First-principles data

crystal & space group & case & method & remark & computed band gap [eV] & experimental value \\
\hline
Al1 Ga2 N6 Y3 & Cm, #8 & - & PBE0@PBE & - & 3.46 & - \\
SnSiC2 & P3m1 & - & PW91 & - & 0.90 & - \\
ordered In₀.₇₅Ga₀.₂₅P₀.₇₅As₀.₂₅ & Imm2, #44 & Imm2 chemical order, 42% hetero-pairs & GLLB-SC & - & 0.68 & - \\
ZnHgAsBr & P3m1 & - & DFT-PBE & - & 0.00 & - \\
Hf2 S1 Se5 Zr1 & P3m1, #156 & under biaxial strain of +1.6% in the (0001) plane & DFT (LDA) & - & 0.16 & - \\
Pt1 Si4 Zr1 & Amm2, #38 & at 3 GPa & DFT (r2SCAN) & - & 0.00 & - \\
O8 Si1 Ti3 & C2/m, #12 & under biaxial strain of +2% in the (001) plane & GW (G0W0 from PBE) & - & 2.75 & - \\
Bi1 Hf2 K1 O6 & Pmm2, #25 & uniaxial [010] strain of +1.5% & HSE06@PBE & - & 4.80 & - \\
Al2 Gd1 O6 Yb1 & P3̄m1, #164 & - & hybrid DFT (HSE06) & 4f levels left out & 5.20 & - \\
α-Si3N4 & P31c & +2.4% uniaxial strain along [0001] & GFN1-xTB (tight binding) & - & 4.90 & unstrained Si3N4 (P31c): optical gap = 5.6 eV (powder, diffuse reflectance edge) \\
molybdenum mononitride (MoN) & P6₃/mmc, #194 & - & rev-vdW-DF2 & - & 0.00 & MoN (P63mc): band gap = 0 eV (a metal, no gap) \\
ordered W₀.₅Mo₀.₅Se₁.₅Te₀.₅ & P3m1, #156 & uniaxial [0001] strain of -2.4%, laterally clamped & hybrid DFT (HSE06) & - & 0.94 & - \\
BaSi6N8 & Imm2 & +1% biaxial strain in the (100) plane & GLLB-SC & - & 5.65 & - \\
BP & P-6m2 & - & hybrid DFT (HSE06) & - & 1.05 & BP (F-43m): band gap = 2.0 eV (300 K) \\
2H-copper aluminum dioxide & - & - & GLLB-SC & - & 3.40 & - \\
Fe1 Ge2 Mn1 & P2₁, #4 & uniaxial [100] strain of +1.6%, laterally clamped & DFT-PBE & - & 0.00 & - \\
Sc2 Se4 Zn1 & Fd3̄m, #227 & - & DFT-PBE & doubtful: so small a gap may close between the k-points & 0.06 & band gap = 1.35 eV (powder, diffuse reflectance) \\
lanthanum yttriate (LaYO₃) & P3m1, #156 & - & DFT-PBE & - & 3.98 & - \\
Al1 Bi2 Fe1 O6 & R3, #146 & uniaxial [0001] strain of +3%, laterally clamped & HSEsol & not the ground state & 3.19 & - \\
Mo1 S1 Se1 & - & freestanding sheet, in-plane strain: +2%, biaxial & DFT-PBEsol & - & 1.37 & - \\
ordered In₀.₅Ga₀.₅Se & R3m, #160 & - & GW (G0W0 from PBE) & - & 1.11 & - \\
ordered ZnS₀.₅Se₀.₅ & P3m1, #156 & - & PBE0@PBE & - & 3.18 & - \\
Co3 Ni2 Pd2 & R3m, #160 & - & DFT-PBEsol & - & 0.00 & - \\
magnesium dibromide (MgBr₂) & R3̄m, #166 & at the lattice parameters of MgCl₂ & PBE+D3(BJ) & - & 4.79 & unstrained MgBr2 (P-3m1): band gap = 8.2 eV \\
Zn4S3Se & P3m1 & at 3 GPa & DFT-PBEsol & - & 1.70 & - \\
Mg3HgO4 & Cmmm & -1.5% biaxial strain in the (100) plane & SCAN & - & 1.30 & - \\
BaSrTi2O6 & Fm-3m & - & DFT (r2SCAN) & - & 2.24 & Ba0.5Sr0.5TiO3 (alloy, Pm-3m): optical gap = 3.05 eV (film, spin-coated at 5500 rpm on Si(100), annealed 850 C, reflectance Tauc plot) \\
Ge1 Hf5 N8 & Pm, #6 & - & HSE03 & - & 2.13 & - \\
hafnium(IV) sulfide (HfS₂) & Pa3̄, #205 & - & GW (G0W0 from PBE) & - & 1.11 & HfS2 (1T octahedral layered, P-3m1): band gap = 1.96 eV \\
O6 Si2 Ti1 & C2, #5 & under biaxial strain of +1% in the (100) plane & HSE06+D3(BJ)-ATM & - & 6.08 & - \\
Ag1 Li1 S2 & Pnnm, #58 & uniaxial [001] strain of +0.75% & DFT-PBEsol & - & 0.34 & - \\
Co6 Mn1 Pt1 & P4/mmm, #123 & uniaxial [110] strain of +2% & DFT-PBEsol & doubtful & 0.00 & - \\